First-principles data

compound & symmetry & system & functional & result & experimental value \\
\hline
LiZnP & F-43m & at 12 GPa & rSCAN & calculated direct band gap 2.945 eV & - \\
KBiTe2 & R3m & - & vdW-DF3-opt2 & calculated direct band gap 1.250 eV & - \\
NaNCO & R-3 & - & HSE06 & calculated direct band gap 6.396 eV & - \\
K3Ag3Sb2 & R-3m & - & HSE06 & calculated direct band gap 1.758 eV & - \\
RbInSe & Cmcm & +2% uniaxial strain along [010], other dimensions held & HSE06 & calculated direct band gap 0.344 eV; energy relative to the unstrained structure 1.721 meV/atom; axial stress under uniaxial loading (tensile positive) 0.762 GPa & - \\
GaAl$_{3}$P$_{4}$ & P3m1 & - & HSE06 & calculated direct band gap 2.786 eV & - \\
Cu$_{2}$SiS$_{3}$ & Imm2 & -2.25% biaxial strain in the (010) plane, other dimensions held & HSE06 & calculated direct band gap 1.363 eV; energy relative to the unstrained structure 11.16 meV/atom; average in-plane stress (tensile positive) -4.698 GPa & unstrained Cu2SiS3 (Cc): band gap = 2.56 eV (powder) \\
In$_{3}$Ga$_{2}$AsSb$_{4}$ & R3m & -0.75% uniaxial strain along [0001] & HISS+SOC & calculated direct band gap 0.244 eV; energy relative to the unstrained structure 0.551 meV/atom; axial stress under uniaxial loading (tensile positive) -0.786 GPa & - \\
Rb$_{2}$Ca$_{2}$SbBi & P4mm & -3% uniaxial strain along [100] & r²SCAN+D4 & calculated direct band gap 1.742 eV & - \\
zinc-blende magnesium selenide & F$\bar{4}$3m & - & DD-r²SCANH & calculated direct band gap 4.471 eV & band gap = 4.05 eV (zinc blende, 300 K) \\
Zn$_{4}$STe$_{3}$ & R3m & - & HSE06 & calculated direct band gap 1.419 eV & - \\
Zn5S3Te2 & C2 & -1.5% uniaxial strain along [010] & r²SCAN+SOC & calculated direct band gap 1.879 eV & - \\